Calculated properties

When In3Sn (C2/m) is calculated with G₀W₀@r2SCAN, the lifetime of electrons at 2 eV by G0W0 is 12.1 fs, the inelastic mean free path of electrons at 2 eV by G0W0 is 15.7 nm, the inelastic mean free path of electrons at 5 eV by G0W0 is 3.15 nm, the lifetime of holes at 2 eV by G0W0 is 10.5 fs and the inelastic mean free path of holes at 2 eV by G0W0 is 12.3 nm.

When InZr₂Te₄ (C2/m) is calculated with DFT-r2SCAN, the magnetic moment is 0.00 μB per atom.

We ran r2SCAN+rVV10 on InGeTe₃ (P-31m) and found that its rise of the highest Raman-active line for 1% of linear compression is 2.85 cm⁻¹.

We ran DFT-r2SCAN on Sc₃S₂ (R-3m) and found that its calculated band gap is 0.00 eV.

We ran DFT-r2SCAN on Sr₂VCl₆ (P2₁/c) (remark: the magnetic order is undecided) and found that its magnetic moment is 0.33 μB per atom.

When Sr₆Y₂Al₄O₁₅ (C2) is calculated with DFT-HSE06, the calculated least direct gap is 5.87 eV.

We ran r2SCAN+rVV10 on a (311)-oriented K₂TiTeS₂ surface (Cmcm) and found that its surface energy is 0.34 J/m².

We ran DFT-r2SCAN on MnPt₅ (P4/mmm) and found that its formation energy is -0.35 eV per atom.

We ran DFT-r2SCAN on the (311) surface of EuY2O4 (Fd-3m) and found that its work function is 2.56 eV.

When high-temperature tetragonal NbO(PO₄) is calculated with DFT-HSE06, the calculated least direct gap is 5.28 eV, the calculated band gap with spin-orbit coupling is 4.99 eV, the density is 3.95 g/cm³ and the energy above competing phases is 22 meV/atom.

We ran DFT-r2SCAN on a (102)-oriented ordered AlSb₀.₅As₀.₅ surface (I-42d) and found that its surface energy is 0.73 J/m².

When Nb₃Mo₃Al₂ (R32) is calculated with linear response in PBEsol, the electron-phonon coupling λ is 0.83.

We ran DFT-r2SCAN on SrZr₄(AsO₄)₆ (R-3) and found that its volume is 16.0 Å³ per atom.

We ran DFT-r2SCAN on BaMgCoN₂ (C2/m) (remark: without scattering by spins) and found that its lattice thermal conductivity along a at 300 K by the Boltzmann equation in r2SCAN is 3.51 W/(m K), its lattice thermal conductivity along b at 300 K by the Boltzmann equation in r2SCAN is 4.67 W/(m K), its lattice thermal conductivity along c at 300 K by the Boltzmann equation in r2SCAN is 4.10 W/(m K), its mean lattice thermal conductivity with one isotope of each element at 300 K by the Boltzmann equation in r2SCAN is 4.65 W/(m K) and its lattice thermal conductivity in its best direction at 300 K by the Boltzmann equation in r2SCAN is 5.78 W/(m K).

When orthorhombic Cu₂GeSe₃ (Imm2) is calculated with DFT-r2SCAN, the volume is 21.6 Å³ per atom. Experimentally, Cu2GeSe3 (Cc) has a volume of 21.48 Å³/atom (293 K, diffraction).

When Zr₂MnFe₃ (R-3m) is calculated with DFT-r2SCAN, the density is 7.41 g/cm³, the energy above competing phases is 6 meV/atom, the cohesive energy is 4.95 eV/atom and the states at Fermi level is 0.33 per eV per atom.

We ran optB86b-vdW on SbTe (P-3m1) and found that its volume is 32.3 Å³ per atom.

When KBe₂(BO₃)F₂ (R-3c) is calculated with DFT-HSE06, the calculated least direct gap is 8.13 eV. As measured, KBe2(BO3)F2 (R32) has an optical gap of 8.43 eV (UV absorption edge).

We ran DFT-r2SCAN on a (100)-oriented YCoGa₃Ge surface (Cmcm) (without spin polarization) and found that its work function is 4.23 eV.

We ran DFT-r2SCAN on Y₈ZrN₆ (R-3) and found that its formation energy is -1.52 eV per atom.

When MoPt₂ (Immm) is calculated with PBEsol with the coupling to phonons, the Sommerfeld coefficient γ is 6.36 mJ/(mol K²).

When TbFeGe (P4/nmm) is calculated with DFT-r2SCAN, the shear modulus is 57 GPa and the Young's modulus is 143 GPa.

When a (0001)-oriented WCo₃ surface (P-6m2) is calculated with DFT-r2SCAN, the surface energy is 2.23 J/m².

We ran DFT-PBEsol on Pd3AgBi (P21/m) and found that its magnetic moment is 0.00 μB per atom.

We ran DFT-r2SCAN on Sc2BC2 (I4/mmm) and found that its resistivity at 300 K of a square wire 8 nm wide in r2SCAN, with any correction for spin-orbit coupling is 18.4 μΩ cm, its Drude lifetime of the electrons at 300 K is 16.4 fs, its phonon-limited resistivity at 77 K by Ziman's formula in r2SCAN, with any correction for spin-orbit coupling is 0.90 μΩ cm, its plasma energy in r2SCAN is 3.86 eV, its rise of the phonon-limited resistivity with temperature at 300 K in r2SCAN, with any correction for spin-orbit coupling is 0.493 % per K and its ratio of the highest to the lowest resistivity by direction in r2SCAN, with any correction for spin-orbit coupling is 2.51.

We ran DFT-r2SCAN on LiLa₂Ni₄Ge₃ (P-4m2) and found that its phonon-limited resistivity at 300 K along the best direction is 56.09 μΩ cm.

When Mg₂ZnTe₃ (Cc) is calculated with r2SCAN+rVV10, the volume is 31.6 Å³ per atom.

When a (130)-oriented ordered Hf₀.₅Zr₂.₅Si₂ surface (P4/m) is calculated with DFT-r2SCAN, the surface energy is 2.16 J/m².

We ran DFT-HSE06 on Bi₃GaS₆ (Cmc2₁) and found that its calculated band gap is 2.13 eV.

We ran r2SCAN+rVV10 on a (100)-oriented Na₂PbO₂ surface (Pbcn) and found that its ionization energy is 4.57 eV.

We ran G0W0 with spin-orbit coupling on Aurivillius-phase BaBi₂Ta₂O₉ (I4/mmm) and found that its calculated band gap is 3.05 eV.

We ran DFT-r2SCAN on ordered Hf₀.₅Zr₂.₅N₂ (C2/m) and found that its phonon-limited resistivity at 300 K is 54.1 μΩ cm.